| crystal | symmetry | system | functional | remark | electron affinity [eV] | experiment |
|---|---|---|---|---|---|---|
| ZrMnSrN3 | - | (110)-cut slab, about 9 Å thick (on the ordered crystal's own axes), with Ba for the outermost Sr | PBEsol | - | 2.51 | - |
| Ga3BN2P2 | P3m1 | (11-20) face, 5.0 Å film | PBEsol | - | 4.41 | - |
| ZnHg2SeTe2 | Cm | (010) face, 6.6 Å film | HSE06 | - | 3.87 | - |
| Ti2HfSiO8 | Imm2 | (010) face, 9.7 Å film | HSE06 | - | 5.09 | - |
| ordered MoS1.5Se0.5 | Pmc21 | ultrathin sheet, 1 layer | r2SCAN+D3(BJ)-ATM | doubtful | 4.48 | - |
| Bi2S2Te | R-3m | ultrathin sheet, 2 layers | r2SCAN+D3(BJ) | - | 4.86 | - |
| CuGdO2 | R-3m | (11-20) face, 5.4 Å film | HSE06 | - | 1.46 | - |
| In2SbBi | I-42d | (110) face, 4.7 Å film | LDA | - | 3.68 | - |
| ordered Mg0.5Hg0.5Se | I-42d | (110) face, 8.5 Å film | PBEsol | - | 4.36 | - |
| Zn2CdTe3 | Cmc21 | (100) face, 13.1 Å film | PBEsol | - | 3.63 | - |
| nickel trifluoride (NiF3) | R-3 | (11-20) face, 4.8 Å film | HSE06 | - | 7.95 | - |
| BiBO3 | P21/c | (001) surface, 7.9 Å film | PBEsol | - | 2.56 | - |
| NbVO4 | I41/a | (001) face, 7.6 Å film | HISS | - | 4.00 | - |
| ordered Na0.5Li0.5BeAs | P-3m1 | (11-20) face, 9.5 Å film | HSE06 | - | 3.02 | - |
| ordered GaSe0.75S0.25 | C2/m | ultrathin sheet, 1 layer | LDA | doubtful | 3.96 | - |
| strontia (SrO) | P63/mmc | (10-11) face, 14.9 Å film | PBEsol | - | 2.62 | SrO (Fm-3m): electron affinity = 1 eV |
| NbAsO5 | P4/n | (100) surface, 9.9 Å film | r2SCAN+D3(BJ)-ATM+SOC | - | 5.16 | - |
| In2BiSb3Te9 | Cm | ultrathin sheet, 2 layers | vdW-DF-C09 | - | 4.79 | - |
| ordered Ge0.25Si0.75 | Pmmn | (001) face, 10.9 Å film, hydrogen-capped | PBEsol | - | 3.82 | - |
| scheelite-type thulium vanadate | - | (001) face, 5.5 Å film | HSE06 | - | 3.77 | - |
| AsSe2 | C2/m | ultrathin sheet, 2 layers | HSE06+D3 | - | 4.01 | - |
| ordered Hf0.6Zr0.4Se2 | C2/m | ultrathin sheet, 2 layers | vdW-DF3-opt1 | - | 5.29 | - |
| ordered Cd0.5Zn0.5S | I-42d | (110) face, 6.0 Å film | vdW-DF-cx | - | 3.58 | - |
| SnGeSiO6 | P312 | (11-20) face, 7.2 Å film | HSE06 | doubtful: the cells may differ in a second way, such as a distortion that only some of them made, so their differences needn't come from the stated change | 5.11 | - |
| Mg2AgGaSe4 | I-42m | (100) surface, 6.0 Å film | PBEsol | - | 4.37 | - |
| ordered GeS0.5Se0.5 | Pmc21 | ultrathin sheet, 4 layers | rev-vdW-DF2 | doubtful | 3.70 | - |
| strontium iodide (SrI2) | R-3m | ultrathin sheet, 3 layers | mBEEF | - | 2.49 | - |
| Zn2OS | I-42d | (110) surface, 8.7 Å film | r2SCAN+rVV10 | - | 4.08 | - |
| SnKFBr2 | P21/m | ultrathin sheet, 2 layers | r2SCAN+D3(BJ) | - | 2.68 | - |
| MgBaO2 | P4/nmm | (100) face, 5.9 Å film | r²SCAN | - | 1.16 | - |
| γ-InSe | R3m | sheet, 1 layer | PBEsol+D3 | - | 4.28 | InSe (layered, R3m): electron affinity = 4.45 eV (few layers) |
| indium(III) sulfide (In2S3) | Imm2 | (100) face, 11.8 Å film | HISS | - | 4.29 | - |